Calculated properties

With r2SCAN, we obtain for InGaB2Sb4 (space group Cm) a highest phonon frequency at q = 0 for the cell used in the calculation of 530.7 1/cm.

With GLLB-SC, we obtain for ZnO (space group F-43m) a calculated lowest direct bandgap of 2.110 eV. When ZnO (F-43m) is measured, the band gap is 3.27 eV (zinc blende).

Calculations on Bi substituting for Te in ReTe2 (space group Pa-3) (6.25% Bi) with PBEsol yield a density of electronic states g(E) within roughly 0.4 eV on either side of the Fermi level of 1.009 states/eV per atom.

Calculations on the (010) facet of In3PAsSb (space group Cm, no. 8) (6.5 Å thick film) with PW91 yield a calculated lowest direct bandgap of 0.878 eV.

With MACE-MPA-0 (machine-learned potential), we obtain for the (11-20) surface of wurtzite InSb (space group P63mc) (11.4 Å film) a surface energy γ of 0.37 J m-2.

Calculations on the (11-20) facet of TlBiS2 (space group R-3m, no. 166) (4.1 Å thick film) with rSCAN yield a calculated lowest direct bandgap of 2.336 eV. Experiment gives bulk TlBiS2 (R-3m) a band gap of 0.4 eV.

With SevenNet-0+D3(BJ) (machine-learned potential), we obtain for Cd3Ga2SnO8 (space group Cm, no. 8) an incompressibility of 141 GPa.

Calculations on Pt3S2Se4 (space group C2/m, no. 12) with PBE+D3(BJ) yield a unit-cell parameter a of 11.53 Å, a cell parameter along the b axis of 3.701 Å and a c of 8.033 Å.

With GW (G0W0 from PBE), we obtain for Sr2ZrTiO6 (space group Fm-3m, no. 225) a calculated bandgap energy of 4.11 eV.

With PBE0@PBE, we obtain for the (11-20) facet of CdZnTe2 (space group R3m, no. 160) (6.6 Å thick film) a calculated lowest direct bandgap of 3.112 eV.

Calculations on P substituting for O in ZnCr2O4 (space group I41/amd) (1 in 16) with PBE yield a total magnetization of the cell of 1 μ_B and a largest local spin magnetic moment μ_spin of 2.402 μ_B.

With r2SCAN+D3(BJ), we obtain for N-site S (site 2 of 6) in Ga4ScAlN6 (space group Cm, no. 8) (1 out of 18) a calculated largest Eg near the Fermi energy of 2.550 eV and a calculated occupied-unoccupied gap of 0.000 eV.

Calculations on a neutral W vacancy (site 3 of 3) in NbW3Se8 (space group Pmm2) (24-atom cell) with GFN1-xTB (tight binding) yield a density of electronic states g(E) within roughly 0.4 eV on either side of the Fermi level of 0.455 states/eV per atom.

Calculations on the (010) facet of Al2B3P5 (space group Cm, no. 8) (3.4 Å thick film) with PBEsol yield an ionization potential (IP) of 5.69 eV.

Calculations on ScAlN2 (space group Pna2_1, no. 33) with r2SCAN yield a unit-cell parameter a of 5.757 Å, a cell parameter along the b axis of 6.757 Å, a c of 4.985 Å, a volumetric mass density of 3.423 g/cc, an avg. NN distance rNN of 1.933 Å and a separation of the closest pair of atoms of 1.876 Å.

Calculations on the (010) facet of TiPtSi (space group Pnma, no. 62) (3.8 Å thick film) with PBEsol yield a surface energy γ of 2.35 J m-2.

Calculations on ZrSSe (space group Cm, no. 8) with r2SCANh yield a calculated bandgap energy of 1.34 eV. Experiment gives ZrSSe (alloy, P-3m1) a band gap of 1.32 eV (optical absorption).

Calculations on Te-site I in ZnTe (space group P6_422, no. 181) (1 out of 12) with PBEsol yield a unit-cell parameter a of 4.234 Å, a c of 9.812 Å, a ⟨d⟩ from the doped site to its 4 NNs of 2.926 Å and a volumetric strain based on volume per atom of 1.597 %.

With r2SCAN, we obtain for the (11-20) surface of YTaC2 (space group R-3m) (6.5 Å film) a density of electronic states g(E) within roughly 0.2 eV on either side of the Fermi level of 0.133 states/eV per atom.

With PBE, we obtain for the (100) facet of Sn2SSe (space group Pmn2_1, no. 31) (4.1 Å thick film) an avg. NN distance rNN of 2.657 Å, a slab thickness between the outermost nuclei of 3.254 Å and a separation of the closest pair of atoms of 2.608 Å.

With PBE+D3(BJ), we obtain for an isolated sheet of GaS (space group R-3m, no. 166) (1L) an electron affinity χ of 3.72 eV.

With r2SCAN, we obtain for the (100) surface of D022-TiGa3 (space group I4/mmm) (5.6 Å film) (remark: doubtful: it includes the strain energy of another functional's geometry) a surface energy γ of 1.61 J m-2.

With optB88-vdW, we obtain for a neutral As-on-Al antisite (next to 3 As and 1 P) in GaAl2As2P (space group P3m1) (24-atom cell, from the pure elements) (remark: doubtful: it includes the strain energy of another functional's geometry) a ΔEf of 2.81 eV.

With WC, we obtain for the (111) facet of L12 TaCo3 (space group Pm-3m, no. 221) (6.2 Å thick film) a density of electronic states g(E) within roughly 0.2 eV on either side of the Fermi level of 1.720 states/eV per atom.

With PBE, we obtain for the (111) facet of bcc In (6.6 Å thick film) a vacuum work function of 3.83 eV. As measured, In (I4/mmm) has a work function of 4.2 eV.

Calculations on YSc3Cu4 (space group Im-3m) with WC (remark: doubtful: it includes the strain energy of another functional's geometry) yield a mixing energy relative to YCu and ScCu in the Pm-3m structure of 23.69 meV per atom.

Calculations on the (11-20) surface of GaAl2AsSb2 (space group P3m1) (4.3 Å film) with LAK yield a calculated lowest direct bandgap of 1.920 eV.

With r2SCAN, we obtain for the (11-20) facet of Al4C2Si (space group R-3m, no. 166) (7.1 Å thick film) an electron affinity χ of 3.76 eV.

With PBE, we obtain for the (001) facet of β-NbNO (7.7 Å thick film) a surface energy γ of 1.24 J m-2.

With r2SCAN, we obtain for Nb-site Zr in HfNbC2 (space group R-3m, no. 166) (1 out of 7) a density of electronic states g(E) within roughly 0.4 eV on either side of the Fermi level of 0.273 states/eV per atom.

Calculations on an isolated sheet of WSeTe (space group Pnnm, no. 58) (1L) with LDA yield an ionization potential (IP) of 5.04 eV.

Calculations on Co6Fe4NiPt (space group Fmm2, no. 42) with PBE yield a net magnetic moment μ of 1.74 μB/atom.